{"formula": "Ta2NbN3", "sg": "P-6, #174", "case": "+1% biaxial strain in the (10-10) plane", "xc": "LDA", "remark": "doubtful", "near-Fermi-level density of states (DOS, window half-width ≈ 0.2 eV) [states/eV per atom]": 0.112}
{"formula": "Si2GeO6", "sg": "C222", "case": "-2% biaxial strain in the (001) plane", "xc": "HSE06@PBE", "calculated band gap [eV]": 6.64}
{"formula": "Sn3Pb3C4Ge2", "sg": "P3m1, #156", "xc": "r2SCAN+rVV10", "remark": "doubtful: the average over energy may be far from the value at the Fermi level itself, and can even change the other way", "near-Fermi-level density of states (DOS, window half-width ≈ 0.4 eV) [states/eV per atom]": 0.185}
{"formula": "Pt5Rh3", "sg": "I4/mmm, #139", "case": "-0.5% biaxial strain in the (001) plane", "xc": "PBEsol", "calculated band gap [eV]": 0.00}
{"formula": "Cu2InScO4", "sg": "P-31m", "case": "+3% uniaxial strain along [0001]", "xc": "GLLB-SC", "calculated band gap [eV]": 2.45}
{"formula": "InAlSb2", "sg": "P3m1", "case": "+0.5% biaxial strain in the (0001) plane", "xc": "HSE06", "calculated direct band gap [eV]": 0.998}
{"formula": "TaSi7C4Ge4", "sg": "P3m1, #156", "xc": "PBEsol", "atomic volume [Å³ per atom]": 14.7}
{"formula": "HfTi7Si7Ge", "sg": "Pm, #6", "case": "+3% biaxial strain in the (001) plane", "xc": "PBEsol", "atomic volume [Å³ per atom]": 15.6}
{"formula": "Mn2OF5", "sg": "Pc", "xc": "PBE+U", "lattice parameter a [Å]": 5.283, "b [Å]": 5.094, "length of lattice vector c [Å]": 7.558, "β (conventional cell) [deg]": 93.40}
{"formula": "α-cristobalite silicon(IV) oxide", "xc": "PBE", "structural energy difference relative to the P213 form [meV atom⁻¹]": -2.23}
{"formula": "Sn2F3I", "sg": "Cmcm, #63", "case": "+1% uniaxial strain along [100], other dimensions held", "xc": "LDA", "remark": "doubtful: the result may have an error that comes from the set-up or the analysis", "electron band mass [m_0]": 0.36}
{"formula": "LiMgBO3", "sg": "C2/c", "xc": "PBEsol", "crystallographic density Dx [g cm⁻³]": 2.770, "mean nearest-neighbour (NN) spacing [Å]": 1.606, "lattice parameter a [Å]": 4.683, "b [Å]": 9.062, "length of lattice vector c [Å]": 5.376, "β (conventional cell) [deg]": 108.8}
{"formula": "TiSSe", "sg": "P-3m1, #164", "xc": "LDA", "D(EF) [states/eV per atom]": 0.331}
{"formula": "zinc-blende SiSn", "xc": "r²SCAN", "E_form [eV per atom]": 0.15}
{"formula": "In4Ga3P2As5", "sg": "R3m", "case": "+1.2% biaxial strain in the (0001) plane", "xc": "PBE", "out-of-plane strain normal to (0001) [%]": -0.612}
{"formula": "K2LiOs2O6", "sg": "R-3", "xc": "LDA", "net magnetic moment μ [μ_B/atom]": 0.09}
{"formula": "BaCaHf2O6", "sg": "P4/mmm, #123", "case": "on the lattice of BaPbHf2O6", "xc": "PBE", "calculated direct band gap [eV]": 3.925}
{"formula": "BaPbH6", "sg": "R-3m, #166", "case": "at 8 GPa", "xc": "PBE", "remark": "doubtful", "near-Fermi-level density of states (DOS, window half-width ≈ 0.2 eV) [states/eV per atom]": 0.015}
{"formula": "WMoTe4", "sg": "P-6m2", "xc": "LDA", "atomic volume [Å³ per atom]": 23.8}
{"formula": "monoclinic Li2MnO3", "case": "-3% biaxial strain in the (001) plane", "experiment": "unstrained Li2MnO3 (C2/m): volume = 8.24 Å³/atom (diffraction)", "xc": "LDA", "atomic volume [Å³ per atom]": 7.4}
{"formula": "zinc silicon nitride", "sg": "R3m, #160", "xc": "PBEsol", "lattice parameter a [Å]": 3.061, "length of lattice vector c [Å]": 15.47, "crystallographic density Dx [g cm⁻³]": 4.818, "mean nearest-neighbour (NN) spacing [Å]": 1.781}
{"formula": "InGa2Al3As6", "sg": "Pm, #6", "xc": "PBEsol", "remark": "without LO-TO splitting", "highest optical phonon frequency at Γ [cm⁻¹]": 363}
{"formula": "Sr2ZrTiO6", "sg": "P4/mmm, #123", "xc": "r²SCAN", "E_form [eV per atom]": -3.52}
{"formula": "PbSnSTe", "sg": "Pmmn, #59", "xc": "PBE", "atomic volume [Å³ per atom]": 29.9}